Calculated properties

formula	space group	functional	result	expt.
wurtzite ZnTe	P6$_3$mc	TASK	calculated band gap 2.58 eV	ZnTe (P63mc): band gap 2.3 eV (nanostructure, micro-photoluminescence of single nanowires at room temperature)
tetragonal CdGa$_2$SiAs$_4$	I$\bar{4}$2m	DFT (PBEsol)	Debye temperature from elastic wave velocities 311.8 K	-